compound  space group  theory  average volume per atom [A^3/atom]  experiment
ordered Sr2Ge0.5Si0.5B2O7  P1, No. 1  r²SCAN  12.0  -
Mg30CoTiO32  P4/mmm, No. 123  r2SCAN+U  9.4  -
Al2SnO5  P2/m  r²SCAN  11.6  -
LiSbSe2  Fd-3m  r²SCAN  23.2  -
Cu9Sc5Se12  Pm, No. 6  r2SCAN+rVV10  19.4  -
Mg5Ag2Sb4  I-42m, No. 121  r²SCAN  26.8  -
CaBeO2  P3121, No. 152  r²SCAN  10.5  -
sodium metaborate  P63/m, No. 176  r²SCAN  13.0  NaBO2 (R-3c): volume 11.08 Å³/atom (diffraction)
BiSbOSe2  C2/m, No. 12  HSE06+D3  22.9  -
tin tungstate  P2/c, No. 13  r2SCAN+U  15.7  SnWO4 (Pnna): volume 13.65 Å³/atom (diffraction)
Se11S  P2, No. 3  r2SCAN+rVV10  26.7  -
PtVB5P6O26  P2, No. 3  r²SCAN  11.7  -
magnesium ditelluride  Pnnm, No. 58  r²SCAN  30.5  MgTe2 (Pa-3): volume 28.89 Å³/atom (diffraction)
Ta2WRe  P4/mmm, No. 123  r²SCAN  16.4  -
silver gallium telluride  I-42d, No. 122  r2SCAN+rVV10  30.1  volume 29.51 Å³/atom (diffraction)
ordered Cd0.5Zn0.5As2  F222, No. 22  r2SCANh  23.3  -
tantalum triselenide  P21/m, No. 11  optB86b-vdW  21.8  -
BeGeN2  I-42d, No. 122  r²SCAN  9.2  -
ZnBe4Te4Se  R3m, No. 160  HSE  22.5  -
MgAlB4  P6/mmm, No. 191  r²SCAN  8.9  -
Rb2LiSb  P63/mmc  HSE06+D3  34.5  -
La3Ag3Bi4  I-43d, No. 220  r2SCAN+rVV10  27.7  -
Sr2Bi2O5  Pnma, No. 62  r²SCAN  19.0  -
TaVO4  Cmmm, No. 65  r2SCANh  11.0  -
ordered Ga0.5Al1.5O3  P-1, No. 2  HSE  9.6  -
KU2S6  R32, No. 155  r²SCAN  29.1  -
LiZnSc7Ge4Mo12S42  P3, No. 143  r²SCAN  21.1  -
ZnCoS2  P-4m2, No. 115  GGA-PBEsol  17.5  -
vanadium diphosphide  C2/m, No. 12  r²SCAN  13.6  -
W23Si44Bi8As2  C2/m  r²SCAN  16.0  -
PbHfS3  R3c, No. 161  r2SCAN+rVV10  23.6  PbHfS3 (Pnma): volume 23.40 Å³/atom (diffraction)
Ta3Au4Cd3  P4/mmm  GGA-PBEsol  18.0  -